Simulation summary

FeC2N2S2 (#12) | PBEsol+SOC (remark: not the ground state) | magnetization M: 0.6 Bohr magnetons per atom
GaCoMn2 (#99) | PBEsol+SOC | magnetization M: 1.7 Bohr magnetons per atom [observed: GaCoMn2 (F-43m): saturation moment per atom 0.5125 μB (polycrystal, 5 K, SQUID VSM magnetisation)]
CrV3 (#225), same cell size and shape as V3Mo | r2SCAN-L | magnetization M: 0.2 Bohr magnetons per atom
rutile vanadium(IV) oxide, ε_[110] = +1%, uniaxial | LAK | magnetization M: 0.3 Bohr magnetons per atom
Co5As (#65) | LDA+SOC | magnetization M: 0.9 Bohr magnetons per atom
Ni4CaO8 (#166), biaxial ε_∥ = +1%, (0001) plane | DFT-r2SCAN | magnetization M: 0.2 Bohr magnetons per atom
MoN2F4 (#2), P = 4 GPa | DFT-HSE06 | magnetization M: 0.3 Bohr magnetons per atom
NaFeO3 (R-3) | DFT-PBEsol | magnetization M: 0.0 Bohr magnetons per atom
Bi3Ru2Co4Mn3 (#44) | DFT-PBEsol | magnetization M: 1.3 Bohr magnetons per atom
NiPtCo4 (#191), P = 3 GPa | DFT-r2SCAN | magnetization M: 1.5 Bohr magnetons per atom
Cu3Mn (R-3m) | optB88-vdW+SOC (remark: not the ground state) | magnetization M: 0.9 Bohr magnetons per atom
CsCoS2 (Immm), -3.6% uniaxial strain along [001], other dimensions held | DFT-HSE06 | magnetization M: 1.0 Bohr magnetons per atom
RuMnHf2 (#225), same cell size and shape as Ta2MnRu | revTPSS | magnetization M: 0.1 Bohr magnetons per atom
Li2ReCl6 (R-3) | DFT-HSE06 | magnetization M: 0.3 Bohr magnetons per atom
InCuNi2 (#123), same cell size and shape as Pd2CuIn | r2SCAN+rVV10 | magnetization M: 0.0 Bohr magnetons per atom
NiCN2 (P-6m2), at 16 GPa | DFT-r2SCAN | magnetization M: 0.0 Bohr magnetons per atom
Ti4TaCN4 (#156) | AM05 (remark: doubtful: the run may have ended in a false, metastable or unconverged electronic or spin state) | magnetization M: 0.0 Bohr magnetons per atom
Mn2SrSb2 (#164) | DFT-HSE06 (remark: not the ground state; doubtful: it relaxed to a cell whose proportions differ from the given one's by over 8%) | magnetization M: 2.0 Bohr magnetons per atom
Cu2Sb-type manganese aluminum germanide, ε_[001] = +1%, uniaxial | r2SCAN-L | magnetization M: 0.7 Bohr magnetons per atom [observed: unstrained MnAlGe (Cu2Sb type, P4/nmm): saturation moment per atom 0.567 μB (spontaneous moment)]
NiVF6 (R-3) | PBEsol+SOC (remark: not the ground state) | magnetization M: 0.4 Bohr magnetons per atom
CuAgTi (#107), same cell size and shape as ZrAgCu | AM05 | magnetization M: 0.1 Bohr magnetons per atom
L10 PdMn, +1% (001) biaxial strain, out-of-plane dimension fixed | DFT-PBEsol | magnetization M: 0.0 Bohr magnetons per atom
Sn2FeLiO6 (#146) | DFT-HSE06 (remark: not the ground state) | magnetization M: 0.5 Bohr magnetons per atom
Eu2O2Se (#164), ε_[11-20] = -1%, uniaxial | DFT-HSE06 | magnetization M: 2.4 Bohr magnetons per atom
Ti2CuAl3 (R-3m) | PBEsol+SOC | magnetization M: 0.1 Bohr magnetons per atom
MnPb2I6 (#162) | HLE17 | magnetization M: 0.6 Bohr magnetons per atom
AlCo2Fe2 (#166) | DFT-r2SCAN | magnetization M: 1.7 Bohr magnetons per atom
Mn7Co (#225), same cell size and shape as CoNi7 | DFT-HSE06 | magnetization M: 3.4 Bohr magnetons per atom
Mn2Sr2OTe2F2 (#139), ε_[110] = -1.5%, uniaxial | LDA+U | magnetization M: 0.0 Bohr magnetons per atom
SnFeMn2 (#216) | DFT-HSE06 | magnetization M: 2.8 Bohr magnetons per atom [observed: SnFeMn2 (alloy, P63/mmc): saturation moment per atom 1.045 μB (5 K, neutron powder diffraction)]
NiCuO2 (#12), biaxial ε_∥ = +0.5%, (001) plane | DFT-HSE06 (remark: doubtful) | magnetization M: 0.2 Bohr magnetons per atom
GaNi2Mg (#123), same cell size and shape as MgPt2Ga | DFT-PBEsol | magnetization M: 0.0 Bohr magnetons per atom